Computed values

When unstrained K1 S2 Y1 (R-3m) is measured, the volume is 25.54 Å³/atom (293 K, diffraction). According to PET-OMAD-S (machine-learned potential), K1 S2 Y1 in No. 166 ((11-20) plane strained biaxially by +2%) has a volume of 26 Å³ per atom.
According to r²SCAN+SOC, C2 Hf4 P1 Zn1 in No. 187 has a volume of 16 Å³ per atom.
According to LDA, Hg1 S2 Zn1 in No. 8 has a volume of 22 Å³ per atom.
According to r²SCAN, F6 In1 Na2 Tl1 in No. 146 has a volume of 16 Å³ per atom.
At the PBEsol level, ScInBiO2 in I4mm (+1.2% biaxial strain in the (001) plane) shows a volume of 18 Å³ per atom.
As measured, unstrained GaN (P63mc) has a volume of 11.52 Å³/atom (diffraction). According to GFN1-xTB (tight binding), hexagonal gallium(III) nitride (ε_[1-100] = -2.4%, uniaxial) has a volume of 13 Å³ per atom.
According to r²SCAN, Ba1 Mg1 S2 in No. 63 has a volume of 26 Å³ per atom.
According to r²SCAN+SOC, Hf2Ge in I4/mcm has a volume of 19 Å³ per atom.
At the optB86b-vdW level, C1 Si2 Sn5 in No. 156 (at 2 gigapascals) shows a volume of 26 Å³ per atom.
According to HSE06, BaMnNiSb2 in F222 (remark: doubtful: it relaxed to a cell whose proportions differ from the given one's by over 8%) has a volume of 26 Å³ per atom.
According to HSE06, Al1 Ti3 Zn2 in No. 65 has a volume of 16 Å³ per atom.
At the rigid-ion Morse (force field) level, LiNbO3-type ZnTiO3 in R3c shows a volume of 10 Å³ per atom.